Computed values

formula	space group	system	functional	remark	result	observed
TlInBr2	Pmma	-	DFT-HSE06	-	calculated least direct gap 2.07 eV	-
Li3Ni2Fe3O8	No. 71	-	r2SCAN+U	-	net magnetic moment 0.00 μB/atom	-
PbBiO2I2	No. 123	-	r2SCAN+rVV10	-	volume 26.2 Å³/atom	-
Li2FeSiO4	No. 24	element: Fe	PBEsol+U+V	-	mean U by linear response 7.10 eV; mean V to the ligands by linear response 1.09 eV; d share of the valence-band top by PBEsol+U+V 32 %	-
Y3Sn	No. 194	-	DFT-PBE	-	volume 28.5 Å³/atom	-
Ca2VO4Cl	No. 57	-	DFT-r2SCAN	-	volume 15.5 Å³/atom	volume 15.56 Å³/atom (diffraction)
Na2PuF6	No. 71	-	DFT-r2SCAN	the magnetic order is undecided	net magnetic moment 0.44 μB/atom	-
Eu2SiO4	No. 70	-	DFT-r2SCAN	-	largest atomic moment 6.71 μB; magnetisation 1.57 T; lead of parallel spins over the best other order 5 meV per magnetic atom	Eu2SiO4 (P21/c): ordered moment 6.36 μB (for Eu, saturation magnetization per Eu ion); Eu2SiO4 (orthorhombic, Pnma): saturation moment per atom 1.86 μB (single crystal, 0 K)
NbReO2(PO4)2	No. 2	-	DFT-r2SCAN	-	formation energy -2.31 eV/atom	-
MnCrTe2Br	No. 62	-	r2SCAN+rVV10	-	largest atomic moment 4.41 μB; magnetisation 0.71 T; lead of parallel spins over the best other order 32 meV per magnetic atom	-
ThOsSe	F-43m	-	DFT-r2SCAN	-	density 11.88 g/cm³; cohesive energy 5.90 eV/atom; states at Fermi level 0.295 per eV per atom	-
Ag2PdCl4	No. 64	-	DFT-PBE	-	density 4.43 g/cm³; energy above competing phases 8 meV/atom; cohesive energy 2.56 eV/atom	-